MnRhTe (#216)
functional: PBEsol
total magnetic moment per atom: 1.33 μB per atom

In4Al3As4Sb3 (Cm)
functional: HSE12
calculated widest band gap in the vicinity of the Fermi level: 0.244 eV
calculated energy gap between occupied and unoccupied states: 0.244 eV

BaPdNiGa(11-20) (#160), film thickness 4.3 Å
functional: HSE06
remark: doubtful: it includes the strain energy of another functional's geometry
E_surf: 0.90 J m⁻²

SnBi2PbO6 (R3)
functional: PBEsol
conduction-band effective mass: 1.62 m_0

IrAu₅ (#2)
functional: r²SCAN
remark: doubtful
maximum site-projected spin moment: 0.571 μ_B

Zr₃GeO₈ (#121), Na-on-Zr substitution (Na_Zr) (8-fold site), 1 of 6 replaced
functional: HSE06
calculated widest band gap in the vicinity of the Fermi level: 3.623 eV
calculated energy gap between occupied and unoccupied states: 0.081 eV
total spin magnetic moment of the cell: 3 μ_B
maximum site-projected spin moment: 0.626 μ_B

LaRu₂Si₂N(100) (#139), film thickness 6.1 Å
functional: HSE06
D(E) averaged from about 0.2 eV below to about 0.2 eV above EF: 0.308 states/eV per atom

Rh3NiZn4 (P4/mmm), Ir substituting for Rh (8-fold site), 1 in 12
functional: HSE06
remark: doubtful: it includes the strain energy of another functional's geometry
ΔE_sub: 0.63 eV

MgZn₅S₅Se (#8), neutral Zn vacancy (V_Zn) (site 1 of 5), 36-atom supercell, elemental reference states
functional: LDA
remark: doubtful: it includes the strain energy of another functional's geometry
formation enthalpy: 3.85 eV

RaPtBr2Cl4 (C2)
functional: HSE06
volume per atom: 30.6 Å^3/atom

Ga2PAs (P1), Al substituting for Ga (site 3 of 4), under +2% of biaxial strain in the (010) plane ({110} on the underlying cubic axes), 1 in 16
functional: LDA
remark: doubtful: it includes the strain energy of another functional's geometry
ΔE_sub: -0.37 eV

Au₃Zn₁₃ (#38), neutral Zn-on-Au antisite defect (Zn_Au) (next to 1 Au and 11 Zn), 32-atom host supercell, Au-rich regime
functional: HSE06
remark: doubtful: it includes the strain energy of another functional's geometry
formation enthalpy: 0.81 eV

Rh₂CuAl₈(010) (#12), film thickness 13.6 Å
functional: AM05
calculated energy gap: 0.00 eV

monoclinic V₆C₅(110) (#12), film thickness 8.4 Å
functional: PET-MAD-S 1.6 (machine-learned potential)
E_surf: 2.91 J m⁻²

tungsten diboride (WB₂) (#166)
functional: HISS+SOC
calculated energy gap: 0.00 eV
lab value: WB2 (P63/mmc): band gap = 0 eV (metallic, no gap)

PbCdSnS3 (P3m1), (11-20) surface, 4.0 Å film
functional: r²SCAN
conduction band minimum below the vacuum level: 3.05 eV